First-principles data

Task: estimate the PET-OMat-S (machine-learned potential) result for La<sub>2</sub>RuAlO<sub>6</sub> in P4/mmm (under 7.5 GPa).
Answer: volume per atom 11.4 A^3/atom

Task: estimate the PBE+D3(BJ) result for ordered W<sub>0.5</sub>Mo<sub>0.5</sub>S<sub>2</sub> in Pm ((001) plane strained biaxially by -1.2%).
Answer: volume per atom 17.4 A^3/atom

Q: What does PBEsol give for NbMo in Pm-3m?
A: The volume per atom is 16.3 A^3/atom.

Q: What does GFN1-xTB (tight binding) give for GaAl<sub>3</sub>PAs<sub>3</sub> in Pm?
A: The volume per atom is 22.0 A^3/atom.

Q: What does rigid-ion Morse (force field) give for ilmenite-type MgGeO3 in R-3 (at 6 GPa)?
A: The volume per atom is 9.6 A^3/atom.
Experimentally, MgGeO3 (R-3) at ambient pressure has a volume of 9.67 Å³/atom (diffraction).

Q: What does rev-vdW-DF2 give for SnSb<sub>2</sub>Se<sub>2</sub>Te<sub>2</sub> in R3m (under uniaxial strain of +2% in the [1-100] direction)?
A: The volume per atom is 29.9 A^3/atom.

Task: estimate the SevenNet-l3i5 (machine-learned potential) result for PbSrRu<sub>2</sub>O<sub>6</sub> in Imm2.
Answer: volume per atom 12.7 A^3/atom

Q: What does RPBE give for MnHgS<sub>2</sub> in P-4m2 (remark: not the ground state)?
A: The volume per atom is 25.4 A^3/atom.

Q: What does PET-OMat-S (machine-learned potential) give for Fe<sub>2</sub>Co<sub>2</sub>N in P4/mmm ((001) plane strained biaxially by -3.6%)?
A: The volume per atom is 10.1 A^3/atom.

Task: estimate the LDA result for L12 Pt<sub>3</sub>Mn in Pm-3m (spin-restricted).
Answer: volume per atom 13.7 A^3/atom
When Pt3Mn (Pm-3m) is measured, the volume is 14.83 Å³/atom (diffraction).

Q: What does PBEsol give for WP in P-6m2?
A: The volume per atom is 14.3 A^3/atom.
Experiment gives WP (Pnma) a volume of 14.39 Å³/atom (diffraction).

Task: estimate the PET-OMAD-S (machine-learned potential) result for MgZnO2 in P4/mmm.
Answer: volume per atom 9.5 A^3/atom

Q: What does PBEsol give for dilithium sulfide in Pnma?
A: The volume per atom is 14.0 A^3/atom.
When Li2S (Fm-3m) is measured, the volume is 15.62 Å³/atom (diffraction).

Q: What does PBEsol give for MnFeNi in P3m1?
A: The volume per atom is 10.3 A^3/atom.

Task: estimate the PBE result for HfTi<sub>4</sub>C<sub>2</sub>N<sub>3</sub> in Imm2 ((001) plane strained biaxially by +2%).
Answer: volume per atom 10.6 A^3/atom

Q: What does SevenNet-0 (machine-learned potential) give for orthorhombic nickel monogermanide in Pnma ((001) plane strained biaxially by +1%)?
A: The volume per atom is 13.7 A^3/atom.
As measured, unstrained NiGe (Pnma) has a volume of 13.40 Å³/atom (diffraction).

Task: estimate the rev-vdW-DF2 result for cubic tripotassium bismuthide in Fm-3m (under uniaxial strain of +1% in the [110] direction).
Answer: volume per atom 40.8 A^3/atom
Experimentally, unstrained K3Bi (P63/mmc) has a volume of 45.17 Å³/atom (diffraction).

Q: What does LDA give for Na3As-type trisodium antimonide?
A: The volume per atom is 27.4 A^3/atom.
In the lab, it shows a volume of 29.48 Å³/atom (diffraction).

Task: estimate the EAM (force field) result for WMo4 in I4/m.
Answer: volume per atom 15.7 A^3/atom

Task: estimate the PBEsol result for FeNiB<sub>2</sub> in Pmc2<sub>1</sub> (under uniaxial strain of +1.6% in the [010] direction).
Answer: volume per atom 7.7 A^3/atom

Task: estimate the LDA result for TiSi<sub>7</sub>C<sub>8</sub> in P3m1 ((0001) plane strained biaxially by -3%).
Answer: volume per atom 10.0 A^3/atom

Task: estimate the PBEsol result for ZrTiMo<sub>4</sub>N<sub>6</sub> in P-3m1.
Answer: volume per atom 10.1 A^3/atom

Task: estimate the PBE result for MnSiCO in Cm ((001) plane strained biaxially by -0.75%).
Answer: volume per atom 11.2 A^3/atom

Q: What does MACE-MPA-0 (machine-learned potential) give for diiron trioxide in R-3c ((0001) plane strained biaxially by +2%)?
A: The volume per atom is 11.1 A^3/atom.
Measurements on unstrained Fe2O3 (C2/c) find a volume of 10.07 Å³/atom (293 K, diffraction).

Q: What does LDA give for CSi<sub>5</sub> in Imm2?
A: The volume per atom is 15.8 A^3/atom.

Task: estimate the PBEsol result for K3ZnH5 in I4/mcm (-0.75% biaxial strain in the (001) plane).
Answer: volume per atom 16.3 A^3/atom
In experiments on unstrained K3ZnH5 (I4/mcm), the volume is 17.83 Å³/atom (diffraction).

Q: What does PBEsol give for Au<sub>6</sub>CSi<sub>2</sub> in P-62m (under 4 GPa)?
A: The volume per atom is 15.6 A^3/atom.

Task: estimate the r2SCAN result for Sb<sub>2</sub>AlAs<sub>3</sub> in P3m1 (remark: doubtful: it relaxed to a cell whose proportions differ from the given one's by over 8%).
Answer: volume per atom 32.3 A^3/atom

Q: What does CHGNet 0.3.0 (machine-learned potential) give for LiNbO2 in P63/mmc?
A: The volume per atom is 10.0 A^3/atom.
Measurements on it find a volume of 9.66 Å³/atom (diffraction).

Q: What does PET-MAD-S 1.6 (machine-learned potential) give for InGa<sub>3</sub>Al<sub>2</sub>N<sub>6</sub> in P3m1 ((0001) plane strained biaxially by +2.4%)?
A: The volume per atom is 12.1 A^3/atom.

Q: What does PBEsol give for Ga<sub>3</sub>AlP<sub>2</sub>As<sub>2</sub> in P3m1?
A: The volume per atom is 21.4 A^3/atom.

Q: What does MACE-MPA-0+D3(BJ) (machine-learned potential) give for Sn2SSe3 in P-3m1 (at 1.5 GPa)?
A: The volume per atom is 23.5 A^3/atom.